At the HSE06+D3 level, CBrN (I4mm) (at 2 GPa) shows a volume of 22.4 Å³ per atom.

At the r²SCAN level, RhAs (Pnma, #62) shows a volume of 15.6 Å³ per atom. Experimentally, it has a volume of 15.09 Å³/atom (diffraction).

At the GGA-PBEsol level, ScTaCo (P4/nbm, #125) shows a volume of 16.2 Å³ per atom.

At the HSE level, Ba3CoC4 (C2/m) shows a volume of 20.8 Å³ per atom.

According to rVV10, C₁₈H₁₂Br₄ (P1̄, #2) has a volume of 12.5 Å³ per atom.

According to HSE, Au₅In (P2/m, #10) has a volume of 18.1 Å³ per atom.

At the MACE-MPA-0+D3(BJ) (machine-learned potential) level, CuGe₂O₅ (P1̄, #2) shows a volume of 10.6 Å³ per atom.

At the r²SCAN level, Np (P4/nmm) (+1% biaxial strain in the (001) plane) shows a volume of 18.4 Å³ per atom. Measurements on unstrained Np (Pnma) find a volume of 19.22 Å³/atom (diffraction).

According to BEEF-vdW, TaS₂ (R3̄m, #166) (uniaxial strain ε = -2% along [112̄0]) has a volume of 21.0 Å³ per atom. As measured, unstrained TaS2 (Fmm2) has a volume of 35.06 Å³/atom (diffraction).

At the GGA-PBEsol level, CeYCu₄In₂ (P4/mmm, #123) shows a volume of 17.9 Å³ per atom.

At the GGA-PBEsol level, rocksalt ScN (biaxially strained by -0.5% in the (001) plane) shows a volume of 11.1 Å³ per atom. Experimentally, unstrained ScN (Fm-3m) has a volume of 11.46 Å³/atom (diffraction).

At the rVV10 level, β-O (R-3m) shows a volume of 17.7 Å³ per atom.

At the MS2 level, Pb2FeTaO6 (P4/mmm) (-3.6% biaxial strain in the (110) plane) (remark: not the ground state; doubtful: the run may have ended in a false, metastable or unconverged electronic or spin state) shows a volume of 11.7 Å³ per atom.

According to r²SCAN, Ba₂Pt₃CuSn₄ (P4̄m2, #115) (uniaxial strain ε = +4.5% along [001]) has a volume of 24.4 Å³ per atom.

At the GGA-PBEsol level, Ir₈Ni (I4/mmm, #139) (uniaxial strain ε = +0.75% along [100]) shows a volume of 13.8 Å³ per atom.

At the vdW-DF3-opt1 level, In₆CN₂ (C2/m, #12) shows a volume of 17.3 Å³ per atom.

According to PET-MAD-S 1.6 (machine-learned potential), ZrRh₄Ga₃ (R3̄m, #166) (biaxially strained by -2% in the (0001) plane) has a volume of 14.4 Å³ per atom.

According to WC, Pt₃Te₂ (R32, #155) (biaxially strained by +1.5% in the (112̄0) plane) has a volume of 21.4 Å³ per atom.

At the OFR2 level, Pb₄P₅N₃ (R3, #146) shows a volume of 20.9 Å³ per atom.

According to PET-OMat-S (machine-learned potential), W5Te8 (C2/m) (+0.75% uniaxial strain along [001]) has a volume of 24.4 Å³ per atom.

According to PET-OMAD-S (machine-learned potential), PdGe (P63/mmc) has a volume of 16.5 Å³ per atom. Experimentally, PdGe (Pnma) has a volume of 15.75 Å³/atom (diffraction).

According to r²SCAN, Ni₃CuAl₆ (P3m1, #156) has a volume of 13.7 Å³ per atom.

At the GGA-PBEsol level, CdIn₄P₄S (R3m, #160) shows a volume of 25.3 Å³ per atom.

At the GGA-PBEsol level, Cs₂PdBi₂ (Cmcm, #63) shows a volume of 39.6 Å³ per atom.